{"formula": "alpha-Ga2O3", "sg": "No. 167", "case": "(0001) face, 9.0 Å film", "xc": "PBEsol", "ionization energy [eV]": 6.94}
{"formula": "SnBiSbTe4", "sg": "No. 160", "case": "freestanding sheet, 2 layers", "xc": "rev-vdW-DF2", "remark": "doubtful", "ionization energy [eV]": 5.03}
{"formula": "CdS", "case": "slab model of the (11-20) surface, about 8 Å thick, with Te for the outermost S", "xc": "PBE", "ionization energy [eV]": 5.68}
{"formula": "rock-salt SrO", "sg": "No. 225", "case": "(001) face, 10.3 Å film", "xc": "PBEsol", "ionization energy [eV]": 3.61}
{"formula": "Au2O3", "sg": "Fdd2", "case": "(010) surface, 12.8 Å film", "xc": "r2SCAN+D4", "ionization energy [eV]": 6.71}
{"formula": "MgCd3Se2Te2", "sg": "No. 156", "case": "(11-20) face, 9.0 Å film", "xc": "PBE", "ionization energy [eV]": 5.57}
{"formula": "GeSiO4", "sg": "No. 31", "case": "(010) face, 17.3 Å film", "xc": "PBE", "ionization energy [eV]": 8.29}
{"formula": "Mg2Ti3O8", "sg": "No. 12", "case": "(100) face, 9.7 Å film", "xc": "PBEsol", "ionization energy [eV]": 6.15}
{"formula": "ZrTiO4", "sg": "No. 31", "case": "(100) face, 3.9 Å film", "xc": "r2SCAN", "ionization energy [eV]": 7.90}
{"formula": "Bi3Sb5S6Se6", "case": "sheet", "xc": "HSE06", "remark": "doubtful", "ionization energy [eV]": 5.73}
{"formula": "HfSiO4", "sg": "Cmmm", "case": "(010) surface, 12.9 Å film", "xc": "LDA", "ionization energy [eV]": 7.55}
{"formula": "InAlSe3", "sg": "R3c", "case": "(11-20) surface, 6.6 Å film", "xc": "PBEsol", "ionization energy [eV]": 5.66}
{"formula": "LiGaO2", "sg": "No. 33", "case": "(010) face, 9.6 Å film", "xc": "LDA", "ionization energy [eV]": 6.79}
{"formula": "Al4P3As", "sg": "No. 8", "case": "(010) face, 3.9 Å film", "xc": "rev-vdW-DF2", "ionization energy [eV]": 6.06}
{"formula": "GaAlN2", "sg": "No. 31", "case": "(100) face, 4.8 Å film", "xc": "HSE06@PBE", "ionization energy [eV]": 6.33}
{"formula": "Hf3Se5S", "case": "freestanding sheet", "xc": "PBE", "ionization energy [eV]": 5.66}
{"formula": "K2PtC2", "sg": "No. 164", "case": "(11-20) face, 7.6 Å film", "xc": "HSE06@PBE", "ionization energy [eV]": 3.39}
{"formula": "brookite TiO2", "case": "(010) face, 9.2 Å film", "xc": "LDA", "ionization energy [eV]": 8.20, "measured": "TiO2 (phase not stated): ionisation energy 7.3 eV"}
{"formula": "KLuF4", "sg": "No. 166", "case": "(11-20) face, 5.8 Å film", "xc": "optB88-vdW", "ionization energy [eV]": 8.10}
{"formula": "CdZnSeTe", "sg": "No. 160", "case": "(11-20) face, 6.6 Å film", "xc": "PBE", "ionization energy [eV]": 5.47}
{"formula": "BaSrO2", "case": "slab model of the (11-20) surface, about 8 Å thick ({110} on the underlying cubic axes)", "xc": "PBEsol", "ionization energy [eV]": 2.99}
{"formula": "Cd2SSe", "sg": "No. 160", "case": "(11-20) face, 4.3 Å film", "xc": "PBEsol", "ionization energy [eV]": 5.90}
{"formula": "In2AlAs2Sb", "sg": "No. 156", "case": "(11-20) face, 8.7 Å film", "xc": "HSE06", "ionization energy [eV]": 5.34}
{"formula": "In4GaAs4Sb", "sg": "R3m", "case": "(11-20) surface, 8.6 Å film", "xc": "PBE", "ionization energy [eV]": 4.81}
{"formula": "hexagonal-diamond Ge", "case": "(10-10) face, 6.9 Å film, hydrogen-capped", "xc": "PBEsol", "ionization energy [eV]": 4.44}
{"formula": "2H-WS2", "case": "freestanding sheet, 2 layers", "xc": "r2SCAN", "ionization energy [eV]": 5.52, "measured": "WS2 (R3m): ionisation energy 5.74 eV (film, 1 layer)"}
{"formula": "MoS2", "case": "sheet", "xc": "PBE", "ionization energy [eV]": 5.92}
{"formula": "InScO3", "sg": "C2/m", "case": "(100) surface, 11.5 Å film", "xc": "LDA", "ionization energy [eV]": 6.51}
{"formula": "ilmenite-type ZnTiO3", "sg": "No. 148", "case": "(0001) face, 13.8 Å film", "xc": "PBEsol", "ionization energy [eV]": 6.46}
{"formula": "Si3GeSn2", "sg": "Imm2", "case": "(100) surface, 4.1 Å film, hydrogen-capped", "xc": "PBE", "ionization energy [eV]": 4.78}
{"formula": "CeZrO2S2", "sg": "R3m", "case": "sheet, 1 layer", "xc": "PBE+D3(BJ)", "remark": "doubtful", "ionization energy [eV]": 7.32}
{"formula": "PbCdSeTe", "sg": "No. 160", "case": "(11-20) face, 4.4 Å film", "xc": "HSE06@PBE", "ionization energy [eV]": 5.67}